| Formula | Symmetry | Case | Theory | Mean atomic volume [Å³/atom] | measured |
|---|---|---|---|---|---|
| NaKSe | #166 | - | PBEsol+D3 | 31.7 | NaKSe (Pnma): volume = 28.00 Å³/atom (diffraction) |
| HfCu2Si2 | #139 | - | SevenNet-0 (machine-learned potential) | 14.2 | - |
| BC8 Si | - | ε_biax = +1% in the (111) plane | DFT (PBEsol) | 18.2 | unstrained Si (Ia-3): volume = 18.26 Å³/atom (diffraction) |
| VPd2Zn | #65 | - | SevenNet-0 (machine-learned potential) | 14.7 | - |